Simulation summary

trigonal ordered WS0.25Se1.75 in No. 156 was studied in HSE06@PBE, where its computed largest gap near EF equals 1.193 eV and its computed HOMO-LUMO gap equals 1.193 eV.
A phosphorus-for-carbon substitution in tetragonal AgCd2CCl in No. 99 (1 in 8) was studied in PBE, where its computed largest gap near EF equals 0.709 eV and its computed HOMO-LUMO gap equals 0.000 eV.
Within r2SCAN, a neutral vacancy on the silicon sublattice (site 1 of 2) in orthorhombic ordered Ge0.25Si0.75O2 in No. 65 (24-atom cell) is found to have a computed largest gap near EF of 4.425 eV and a computed HOMO-LUMO gap of 0.000 eV.
tetragonal ZrGeO4 in No. 119 was studied in HSEsol, where its computed largest gap near EF equals 4.946 eV and its computed HOMO-LUMO gap equals 4.946 eV.
Within HSE06@PBE, a neutral vacancy on the tellurium sublattice (site 4 of 6) in triclinic Be2ZnCd3Te6 in No. 1 (36-atom cell) is found to have a computed largest gap near EF of 2.396 eV and a computed HOMO-LUMO gap of 2.396 eV.
Within PBE, ilmenite NaBiO3 in R-3 is found to have a computed largest gap near EF of 1.113 eV and a computed HOMO-LUMO gap of 1.113 eV. Experiment gives it a band gap of 2.6 eV.
Within HSE06, rhombohedral KBe2BO3F2 in No. 155 is found to have a computed largest gap near EF of 8.131 eV and a computed HOMO-LUMO gap of 8.131 eV. In the lab, it shows an optical gap of 8.45 eV (UV absorption edge).
Neutral antisite sulfur on the tin sublattice (site 3 of 3) in triclinic ordered SnS1.5Se0.5 in No. 2 (24-atom cell) was studied in SCAN, where its computed largest gap near EF equals 0.931 eV and its computed HOMO-LUMO gap equals 0.931 eV.
Within HSE06, a carbon-for-nitrogen substitution in cubic AlN in No. 216 (1 in 27) is found to have a computed largest gap near EF of 3.274 eV, a computed HOMO-LUMO gap of 0.000 eV, a total spin moment per cell of 1 Bohr magnetons and a largest on-site spin moment of 0.382 Bohr magnetons. When undoped AlN (zincblende, F-43m) is measured, the band gap is 5.4 eV (indirect).
Li4H3O3Br in P21/m was studied in PBE0, where its computed largest gap near EF equals 6.856 eV and its computed HOMO-LUMO gap equals 6.856 eV.
Neutral antisite selenium on the tellurium sublattice in rhombohedral CdZnSeTe in No. 160 (28-atom cell) was studied in PBE0@PBE, where its computed largest gap near EF equals 2.273 eV and its computed HOMO-LUMO gap equals 2.273 eV.
Sn substituting for Ga in In3GaP4 in Amm2 (under -0.75% of biaxial strain in the (001) plane, 1 in 4) was studied in PBEsol, where its computed largest gap near EF equals 0.345 eV and its computed HOMO-LUMO gap equals 0.000 eV. Experiment gives In0.75Ga0.25P (P63mc) a band gap of 1.6 eV (nanostructure, 10 K, photoluminescence assigned to band-to-band emission).